DFT results

When Cd₄SSe₂Te (space group Pm) is calculated with PBEsol, the ΔE_mix vs. R3m Cd₂SSe and R3m Cd₂TeSe is 9.718 meV/atom.
When Cl₈HfZr (space group P2) is calculated with LDA (remark: doubtful: it includes the strain energy of another functional's geometry), the ΔE_f is -2.03 eV atom⁻¹.
We ran PBE on a (110)-oriented FePd₃ surface (space group Pmmm) (4.5-Å-thick slab) and found that its magnetization M is 1.05 μB per atom.
When Ge₂NiTi (space group Pmn2₁) is calculated with r2SCAN, the cell parameter a is 3.860 Å, the b-axis lattice constant is 5.918 Å, the cell parameter along the c axis is 5.159 Å, the density is 7.098 g/cc, the mean nearest-neighbor separation is 2.439 Å and the minimum atomic pair distance r_min is 2.396 Å.
We ran r2SCAN on a (111)-oriented ThTl₃ surface (space group Pm-3m) (11.0-Å-thick slab) (remark: doubtful) and found that its workfunction is 3.69 eV.
We ran r2SCAN on the (110) surface of CsCl-type LaZn (space group Pm-3m) (5.3 Å film) (remark: doubtful: it includes the strain energy of another functional's geometry) and found that its surface energy γ is 0.89 J m-2.
We ran PBE+rVV10L on a (10-10)-oriented hexagonal close-packed ruthenium surface (7.0-Å-thick slab) and found that its density of states N(E) averaged over approximately E_F ± 0.2 eV is 1.416 states/eV per atom.
When Ti2TaNbO8 (space group C222) is calculated with PBE (remark: doubtful: the cell and its end members may not have kept one structure), the ΔE_mix vs. I-4m2 TiTaO₄ and I-4m2 TiNbO₄ is -1.225 meV/atom.
When a (010)-oriented GeO₄Si surface (space group Cc) (13.3-Å-thick slab) is calculated with HSE06@PBE, the computed E_g (direct) is 4.566 eV.
We ran LDA on manganese pyrovanadate (space group C2/m) and found that its largest single-site spin moment (m_max) is 3.902 μB. When Mn2V2O7 (alpha, triclinic, P-1) is measured, the ordered moment is 5.19 μB (single crystal, for Mn, 4 K, single-crystal neutron diffraction refinement).
We ran PBE on Al₂AsP (space group R3m) and found that its cell parameter a is 3.975 Å, its cell parameter along the c axis is 19.48 Å, its density is 2.987 g/cc, its mean nearest-neighbor separation is 2.412 Å and its average distance between P and its 4 nearest neighbours is 2.410 Å.
We ran PBEsol on a (010)-oriented As₂CrFe surface (space group Pmc2₁) (12.1-Å-thick slab) and found that its surface energy γ is 2.01 J m-2.
We ran PBE on a (100)-oriented Ge₂Ni₂Y surface (space group I4/mmm) (4.1-Å-thick slab) and found that its workfunction is 4.28 eV.
We ran PBEsol on a C substitutional on N (next to 3 Al and 3 Y) in AlN₅Sc₂Y₂ (space group R3m) (x_C = 20%) and found that its computed occupied-unoccupied gap is 0.000 eV.
When a neutral Si-site vacancy (site 1 of 5) in Ge₃Si₅Sn₄ (space group Cm) (supercell size: 36 atoms) is calculated with PBEsol (remark: doubtful), the computed occupied-unoccupied gap is 0.000 eV.
When a neutral interstitial Li atom in GeSi₄ (space group Cm) (supercell size: 30 atoms) is calculated with AM05, the computed maximum gap around the Fermi energy is 0.471 eV and the computed occupied-unoccupied gap is 0.000 eV. Experimentally, Si0.8Ge0.2 (alloy, amorphous) has an optical gap of 1.62 eV (film, hydrogenated (a-Si1-xGex:H), glow discharge).
When a (10-10) film of zinc telluride (approximately 11 Å thick) is calculated with PBE, the CBM depth below vacuum is 3.37 eV.
When the (100) surface of SnGeO4 (space group I-4m2) (7.8 Å film) is calculated with PBE, the computed E_g (direct) is 1.783 eV.
We ran PBEsol on a (010)-oriented CN₃Ti₄ surface (space group C2/m) (7.5-Å-thick slab) and found that its density of states N(E) averaged over approximately E_F ± 0.2 eV is 0.395 states/eV per atom.
When the (11-20) surface of TaTiSi2 (space group R-3m) (5.4 Å film) is calculated with PBEsol, the computed bandgap energy is 0.00 eV.
When a F substitutional on O (3-fold site) in O₄SiSn (space group Cmmm) (1 in every 16 substituted) is calculated with PBEsol, the computed maximum gap around the Fermi energy is 1.233 eV and the computed occupied-unoccupied gap is 0.000 eV.
We ran LDA on a sheet of Janus SSeSn (space group P3m1) (1-layer-thick film) and found that its cleaving energy is 0.20 J m-2.
When neutral interstitial S in manganese sulfide (space group R-3m) (supercell size: 28 atoms) is calculated with r2SCAN+rVV10, the total spin moment per cell is 0.000 μB and the largest single-site spin moment (m_max) is 4.232 μB.
We ran PBE on a neutral O vacancy in InGaO3 (space group R-3) (40-atom cell) and found that its average displacement of first-nearest-neighbor atoms away from the defect site is -0.040 Å and its largest host-atom relaxation distance is 0.458 Å.